DFT results

TaCu2 (P6/mmm) by DFT-PBEsol -> density of states within about 0.4 eV of the Fermi level 0.328 states/eV per atom
hexagonal perovskite cesium trichlorovanadate(II) by DFT-PBEsol (remark: not the ground state) -> net moment 0.48 μB/atom
rock-salt sodium bromide (No. 225) by DFT-PBEsol -> volume 26.1 Å³/atom; vs measured: volume = 26.64 Å³/atom (diffraction)
VSn2 (No. 181), (0001)-oriented surface, 4.9 Å slab by DFT-PBEsol -> surface energy 1.05 J/m2
Pb7SSe4Te2 (No. 42), indium-on-lead substitution (In_Pb) (site 3 of 7), 1 out of 14 by DFT-PBEsol (remark: doubtful) -> net spin moment of the cell 0.332 μB, largest spin moment on one atom 0.084 μB
LaCoGa6 (P4/mmm), In substituting for Ga (next to 2 Co and 3 Ga), 1 in 24 by DFT-HSE06 -> substitution energy 0.46 eV
MoPt3 (No. 123), neutral platinum-on-molybdenum antisite defect (Pt_Mo), supercell size: 36 atoms by DFT-PBEsol -> density of states within about 0.4 eV of the Fermi level 0.834 states/eV per atom
Ti6Ir5 (No. 65), (010)-oriented surface, 12.7 Å slab by DFT-PBEsol -> density of states within about 0.2 eV of the Fermi level 0.798 states/eV per atom